First-principles data

ordered Cs₀.₅Rb₀.₅H in P4/mmm | PET-OMAD-S (machine-learned potential) | formation energy: -0.2 eV per atom
ordered Ta₀.₇₅Nb₀.₂₅C in Cmmm, +3% biaxial strain parallel to (001) | DFT (PBEsol) | density of electronic states g(E) within roughly 0.2 eV on either side of the Fermi level: 0.343 states/eV per atom | ΔE vs. the undeformed cell: 38.25 meV/atom | half-trace of the in-plane stress tensor (compression negative): 18.28 GPa
Fe₅Co₄Ni in Cmmm, +2.4% biaxial strain parallel to (001) | DFT (PBEsol) | distance from Fe to its farthest first-shell neighbor: 2.448 Å | ε_zz (z normal to the (001) plane): -3.437 %
dinickel boride in I4/mcm | DFT (PBE) | average volume per atom: 9 Å³ per atom; vs measured: volume 8.82 Å³/atom (diffraction)
silver in C2/m, -1.2% biaxial strain parallel to (001) | CHGNet 0.3.0 (machine-learned potential) (remark: doubtful) | average volume per atom: 18 Å³ per atom; vs measured: unstrained Ag (Fm-3m): volume 16.87 Å³/atom (diffraction)
NdOI in P4/nmm | DFT (PBEsol) | magnetic moment: 1.0 μ_B/atom
CrMoO₆ in Pm, keeping the WMoO₆ lattice | HSE06 hybrid DFT (remark: doubtful) | calculated bandgap energy: 1.8 eV
In₆P₅As in C222, -2.4% equibiaxial strain in (001), other strain components zero | GFN1-xTB (tight binding) | ΔE vs. the undeformed cell: 14.62 meV/atom | half-trace of the in-plane stress tensor (compression negative): -3.839 GPa
ordered Mg₀.₅Cd₀.₅SnO₃ in R3, -1% biaxial strain parallel to (0001) | DFT (PBEsol) | hole eff. mass (directional harmonic avg.): 2.010 mₑ | ΔE vs. the undeformed cell: 2.756 meV/atom | half-trace of the in-plane stress tensor (compression negative): -3.430 GPa
ScAl₂N₃ in P3m1 | DFT-LDA | softest optical mode frequency at q = 0 (negative if unstable): 120.7 cm^-1
AgZnH2 in P4/mmm | DFT-LDA | density of electronic states g(E) within roughly 0.2 eV on either side of the Fermi level: 0.170 states/eV per atom | average band velocity magnitude at E_F: 11.28 10⁵ m/s
Pd₃Bi₂O₂ in R3̄m | DFT (PBEsol) | formation energy: -0.3 eV per atom
TaNbB2 in Amm2, +0.75% shear strain between [001] and [100] | PET-OMAD-S (machine-learned potential) | ΔE vs. the undeformed cell: 0.345 meV/atom | shearing stress: 1.296 GPa
Li₂PtGa in F4̄3m | r2SCAN meta-GGA | elastic modulus C44: 66.12 GPa | VRH Poisson's ratio: 0.323
VHfS2Se2, sheet | DFT (PBEsol) (remark: doubtful) | workfunction: 5.4 eV
vanadium disulfide, 2D sheet, ε_yy = +3%, other strain components zero, y in-plane and ⊥ shortest lattice vector | RPBE | magnetic moment: 0.3 μ_B/atom
GeSb₂Se₂Te₂ in Imm2 | MACE-MPA-0 (machine-learned potential) | softest optical mode frequency at q = 0 (negative if unstable): -105.0 cm^-1
cubic perovskite lanthanum aluminate, -2.4% biaxial strain parallel to (111) | DFT (PBEsol) | average volume per atom: 10 Å³ per atom; vs measured: unstrained LaAlO3 (Pm-3m): volume 11.11 Å³/atom (diffraction)
MnHgO2 in P63/mmc | PBE+U | formation energy: -1.4 eV per atom
Co₂PdNiGe₄ in Pm, +1.5% biaxial strain parallel to (001) | DFT (PBEsol) | density of electronic states g(E) within roughly 0.2 eV on either side of the Fermi level: 0.447 states/eV per atom | ΔE vs. the undeformed cell: 4.187 meV/atom | half-trace of the in-plane stress tensor (compression negative): 3.309 GPa
6H-silicon carbide in P6₃mc, initial space group P63mc | r2SCAN meta-GGA | calculated bandgap energy: 2.4 eV; vs measured: band gap 2.9 eV (6H, 300 K, indirect)
ordered Cd₀.₂₅Mg₀.₇₅S₀.₆₂₅Se₀.₃₇₅ in P3m1, +3% biaxial strain parallel to (0001) | PBE0@PBE | calculated min. direct gap: 3.056 eV
Ta₂MoVC₄ in R3̄m | PET-OMAD-S (machine-learned potential) | compression modulus: 307 GPa
K₃Mn₂Cl₇ in I4/mmm | DFT (PBE) | formation energy: -1.6 eV per atom
Al₃TeSeS, 2D sheet | HSE06@PBE | calculated bandgap energy: 2.5 eV
ordered Ga₀.₄In₀.₂Al₀.₄N in R3m, +1% biaxial strain parallel to (0001) | DFT (PBE) | average volume per atom: 10 Å³ per atom
thortveitite (scandium disilicate) in C2/m | PET-OMat-S+D3(BJ) (machine-learned potential) | average volume per atom: 12 Å³ per atom; vs measured: volume 11.47 Å³/atom (diffraction)
Zr₂TiN₃ in C2/m | DFT (PBE) | density of electronic states g(E) within roughly 0.4 eV on either side of the Fermi level: 0.377 states/eV per atom
ordered Hf₀.₂₅Zr₀.₅Ti₀.₂₅N in C2/m | PET-MAD-S 1.6 (machine-learned potential) (remark: without LO-TO splitting) | ω_max(Γ): 548 cm^-1
NiGaZn₂ in P4/mmm, +1.5% equibiaxial strain in (001), other strain components zero | DFT (PBE) | density of electronic states g(E) within roughly 0.2 eV on either side of the Fermi level: 0.409 states/eV per atom | half-trace of the in-plane stress tensor (compression negative): 2.384 GPa
Pb₂ZrGeO₆ in Amm2, Amm2 atomic arrangement with 50% mixed pairs | vdW-DF-cx | hole eff. mass (directional harmonic avg.): 0.531 mₑ
ordered AlSe₀.₅S₀.₅ in P3m1 | PBEsol+D3 (remark: doubtful: it includes the strain energy of another functional's geometry) | formation energy: -0.8 eV per atom